Simulation summary

When Ga$_\text{Si}$ in CsCl-type cobalt monosilicide (1 of 16 replaced) is calculated with rMS-RPBEl, the near-Fermi-level density of states (DOS, window half-width ≈ 0.4 eV) is 0.465 states/eV per atom, the spin polarisation near the Fermi level is -55.56 %, the net μ$_{spin}$ per cell is 14.31 μB and the maximum local spin moment is 0.909 μB.

When Cl$_\text{O}$ in Ca$_3$ZnO (space group R-3m, no. 166) (1 of 7 replaced) is calculated with mTASK, the near-Fermi-level density of states (DOS, window half-width ≈ 0.4 eV) is 0.437 states/eV per atom.

When As$_\text{Bi}^{×}$ in Bi$_2$AsSe (space group R-3m, no. 166) (calculated in a cell of 28 atoms) is calculated with LAK, the near-Fermi-level density of states (DOS, window half-width ≈ 0.4 eV) is 0.460 states/eV per atom.

When Zn substituting for Pd in Pt2PdNi6 (space group P42/mnm) (1 in 4) is calculated with DFT (PBEsol), the near-Fermi-level density of states (DOS, window half-width ≈ 0.4 eV) is 1.429 states/eV per atom, the spin polarisation near the Fermi level is -53.79 % and the maximum local spin moment is 0.738 μB.

When Vac$_\text{N}^{×}$ (next to 6 Ti) in Ti$_5$Hf$_2$C$_2$N$_5$ (space group P-1, no. 2) (calculated in a cell of 28 atoms) is calculated with DFT-LDA, the near-Fermi-level density of states (DOS, window half-width ≈ 0.4 eV) is 0.360 states/eV per atom.

We ran HSEsol on HfMoN (space group P3m1, no. 156) and found that its near-Fermi-level density of states (DOS, window half-width ≈ 0.4 eV) is 0.270 states/eV per atom.

We ran DFT (PBEsol) on Pd$_\text{Ir}$ (14-fold site) in Zr$_3$Ir$_4$ (space group R-3, no. 148) (1 of 16 replaced) and found that its near-Fermi-level density of states (DOS, window half-width ≈ 0.4 eV) is 0.583 states/eV per atom.

When Zn$_\text{Pt}$ in Pt$_2$Al$_3$ (space group P-3m1, no. 164) (8.33% Zn substitution) is calculated with HSE12s, the near-Fermi-level density of states (DOS, window half-width ≈ 0.4 eV) is 0.159 states/eV per atom.

We ran r2SCAN+D3(BJ)-ATM+SOC on Vac$_\text{Hf}^{×}$ (site 1 of 2) in Hf$_3$Zr$_2$C$_4$N (space group R-3m, no. 166) (calculated in a cell of 30 atoms) (remark: doubtful: the cell's symmetry or starting geometry may have kept it from a lower structure) and found that its near-Fermi-level density of states (DOS, window half-width ≈ 0.4 eV) is 0.243 states/eV per atom.

When Ir$_\text{Li}^{×}$ in KLi$_6$IrO$_6$ (space group R-3m, no. 166) (calculated in a cell of 28 atoms) is calculated with DFT (PBEsol), the near-Fermi-level density of states (DOS, window half-width ≈ 0.4 eV) is 0.315 states/eV per atom, the spin polarisation near the Fermi level is -23.93 %, the net μ$_{spin}$ per cell is 1.928 μB and the maximum local spin moment is 0.595 μB.

We ran DFT (PBEsol) on Bi substituting for Nb (site 1 of 2) in HfNbN2 (space group P-6m2) (1 in 12) and found that its near-Fermi-level density of states (DOS, window half-width ≈ 0.4 eV) is 0.304 states/eV per atom.

When In substituting for Mg in MgCu2Zn4 (space group I4/mmm) (1 in 4) is calculated with r2SCAN+rVV10, the near-Fermi-level density of states (DOS, window half-width ≈ 0.4 eV) is 0.286 states/eV per atom.

We ran DFT (PBEsol) on Sc$_4$TeSe$_3$ (space group Pm-3m, no. 221) and found that its near-Fermi-level density of states (DOS, window half-width ≈ 0.4 eV) is 0.647 states/eV per atom.

We ran HSE06 hybrid DFT on Ga$_\text{Sn}$ (8-fold site) in Rh$_5$Sn$_3$ (space group Cmmm, no. 65) (1 of 12 replaced) and found that its near-Fermi-level density of states (DOS, window half-width ≈ 0.4 eV) is 0.366 states/eV per atom.

We ran optB86b-vdW on MnHgTe$_2$ (space group R-3m, no. 166) and found that its near-Fermi-level density of states (DOS, window half-width ≈ 0.4 eV) is 0.564 states/eV per atom, its spin polarisation near the Fermi level is -5.47 % and its maximum local spin moment is 3.133 μB.

When fct CoPt is calculated with HSE06 hybrid DFT, the near-Fermi-level density of states (DOS, window half-width ≈ 0.4 eV) is 0.368 states/eV per atom, the spin polarisation near the Fermi level is -39.06 % and the maximum local spin moment is 2.454 μB. As measured, it has an ordered moment of 1.7 μB (for Co, on a powder).

We ran HSE06 hybrid DFT on Vac$_\text{Sc}^{×}$ (next to 4 Pt and 12 Zn) in Sc$_3$Pt$_2$Zn$_9$ (space group C2/m, no. 12) (calculated in a cell of 28 atoms) and found that its near-Fermi-level density of states (DOS, window half-width ≈ 0.4 eV) is 0.382 states/eV per atom.

We ran OFR2 on Fe$_\text{Cr}$ in CrRhNi$_2$ (space group P4/mmm, no. 123) (1 of 8 replaced) and found that its near-Fermi-level density of states (DOS, window half-width ≈ 0.4 eV) is 1.188 states/eV per atom, its spin polarisation near the Fermi level is 34.95 %, its net μ$_{spin}$ per cell is 16.78 μB and its maximum local spin moment is 3.004 μB.

We ran AM05 on a neutral Pt-on-Cu antisite (next to 9 Cu and 4 Pt) in PtAgCu3 (space group I4mm) (25-atom cell) and found that its near-Fermi-level density of states (DOS, window half-width ≈ 0.4 eV) is 0.451 states/eV per atom.

We ran HSE06 hybrid DFT on Au$_\text{Co}$ in TiVMoCo (space group P4mm, no. 99) (1 of 8 replaced) and found that its near-Fermi-level density of states (DOS, window half-width ≈ 0.4 eV) is 0.509 states/eV per atom.

When Au$_\text{Ag}$ in SrPtAgGa$_2$ (space group Cmme, no. 67) (1 of 6 replaced) is calculated with r2SCAN meta-GGA, the near-Fermi-level density of states (DOS, window half-width ≈ 0.4 eV) is 0.494 states/eV per atom.

We ran DFT (PBEsol) on Ca$_\text{Sr}$ in KSr$_2$Nb$_3$O$_9$ (space group P-3m1, no. 164) (1 of 4 replaced) and found that its near-Fermi-level density of states (DOS, window half-width ≈ 0.4 eV) is 0.210 states/eV per atom.

We ran DFT (PBEsol) on Vac$_\text{Pd}^{×}$ in SrPdMnGe$_2$ (space group I-4m2, no. 119) (calculated in a cell of 25 atoms) and found that its near-Fermi-level density of states (DOS, window half-width ≈ 0.4 eV) is 0.566 states/eV per atom, its spin polarisation near the Fermi level is 4.57 %, its net μ$_{spin}$ per cell is 14.61 μB and its maximum local spin moment is 3.107 μB.

When O substituting for N in Co8N (space group Fm-3m) (1 in 4) is calculated with DFT (PBEsol), the near-Fermi-level density of states (DOS, window half-width ≈ 0.4 eV) is 1.070 states/eV per atom, the spin polarisation near the Fermi level is -50.92 %, the net μ$_{spin}$ per cell is 45.9 μB and the maximum local spin moment is 1.885 μB.

We ran DFT-LDA on Nb$_4$AlC$_3$ (space group P6$_3$/mmc, no. 194) and found that its near-Fermi-level density of states (DOS, window half-width ≈ 0.4 eV) is 0.306 states/eV per atom.

We ran BEEF-vdW on a neutral Al vacancy in LaPd2Al3 (space group P6/mmm) (36-atom cell) and found that its near-Fermi-level density of states (DOS, window half-width ≈ 0.4 eV) is 0.506 states/eV per atom.

When Au$_\text{Pt}$ in CaLaPt$_4$ (space group F-43m, no. 216) (1 of 16 replaced) is calculated with DFT-LDA, the near-Fermi-level density of states (DOS, window half-width ≈ 0.4 eV) is 0.560 states/eV per atom.

When a neutral Ga vacancy (4-fold site) in ZnGa5O8 (space group I-4m2) (28-atom cell) is calculated with DFT-LDA, the near-Fermi-level density of states (DOS, window half-width ≈ 0.4 eV) is 0.330 states/eV per atom.

We ran r2SCAN meta-GGA on Zr$_4$Zn$_2$ON (space group Amm2, no. 38) and found that its near-Fermi-level density of states (DOS, window half-width ≈ 0.4 eV) is 0.471 states/eV per atom, its G$_H$ is 84.89 GPa, its E$_{VRH}$ is 214.2 GPa, its formation energy referenced to the Cmcm phases of Zr$_2$ZnO and Zr$_2$ZnN is 0.803 meV per atom, its ν$_H$ is 0.262 and its v$_L$ (polycrystal) is 6.111 km s⁻¹.

When N$_\text{S}$ in Hf$_2$CS (space group R3m, no. 160) (11.1% N substitution) is calculated with r2SCAN meta-GGA, the near-Fermi-level density of states (DOS, window half-width ≈ 0.4 eV) is 0.142 states/eV per atom.

We ran HSE06 hybrid DFT on a neutral Hf vacancy in Hf2CSn (space group R-3m) (28-atom cell) and found that its near-Fermi-level density of states (DOS, window half-width ≈ 0.4 eV) is 0.269 states/eV per atom.

We ran HSE03 on a neutral O vacancy (4-fold site) in Ca2IrO4 (space group Cmmm) (28-atom cell) and found that its near-Fermi-level density of states (DOS, window half-width ≈ 0.4 eV) is 0.308 states/eV per atom.